DFT results

## ordered Mg0.2Zn0.8Se (space group I-4m2)
HSE06 results
computed direct band gap: 2.532 eV
hole effective mass (harmonic mean over directions): 0.345 m_e
GH: 25.91 GPa
E_VRH: 67.85 GPa
elastic modulus C11: 101.4 GPa
elastic modulus C12: 27.69 GPa

## Ca6Se3O2 (space group C2/m), (001)-plane biaxial strain: +1%, cell clamped out of plane
r²SCANh results
computed direct band gap: 1.154 eV
strain-induced change in total energy: 1.916 meV atom⁻¹
avg. in-plane stress (+ = tension): 1.316 GPa

## Cs2InScS4 (space group P-3m1)
HSE06 results
computed direct band gap: 3.100 eV
GH: 25.77 GPa
E_VRH: 65.57 GPa
elastic modulus C11: 82.99 GPa
elastic modulus C12: 33.65 GPa
elastic modulus C13: 25.27 GPa

## MgBeGe2As4 (space group I-4), in the MgBeSi2As4 lattice
LDA results
computed direct band gap: 0.829 eV

## RbNaCdSe2 (space group I-4m2)
HSE03 results
computed direct band gap: 1.856 eV

## CdBe3S3Se (space group Pmm2), +1.5% uniaxial strain along [100]
LDA results
computed direct band gap: 2.439 eV

## Sn3Mg3Se5Te (space group P3m1)
LDA results
computed direct band gap: 1.032 eV

## CdGa4P4Se (space group R3m), under uniaxial strain of -1% in the [0001] direction
HSE06 results
computed direct band gap: 2.134 eV

## ZrPtGe (space group F-43m)
HSE06 results
computed direct band gap: 2.491 eV
hole effective mass (harmonic mean over directions): 0.364 m_e
GH: 71.71 GPa
E_VRH: 187.8 GPa
elastic modulus C11: 235.7 GPa
elastic modulus C12: 128.0 GPa

## ordered Sn0.125Ge0.875 (space group I-42m)
HSE06 results
remark: doubtful
computed direct band gap: 0.326 eV
measured: Sn0.125Ge0.875 (alloy, Fd-3m): band gap = 0.44 eV (film, 295 K, micro-photoluminescence peak of the direct band-edge emission)

## KTlSeS (space group Ima2)
PBEsol results
computed direct band gap: 1.272 eV

## Cd4SSe2Te (space group R3m), +1% (10-10) biaxial strain
r2SCAN results
computed direct band gap: 0.315 eV

## CuPt-ordered GaP0.5As0.5
M06-HF results
computed direct band gap: 6.569 eV
measured: GaP0.5As0.5 (alloy, F-43m): smallest direct gap = 2.04 eV (polycrystal, 1e+17 carriers per cm³, 300 K, electroreflectance)

## Cd2HgS3 (space group Cmc21)
DD-r²SCANH results
computed direct band gap: 1.931 eV

## HgZn3SSe3 (space group P3m1)
r2SCAN results
computed direct band gap: 0.652 eV

## P2OS2 (space group Cmc2_1)
optPBE-vdW results
computed direct band gap: 1.397 eV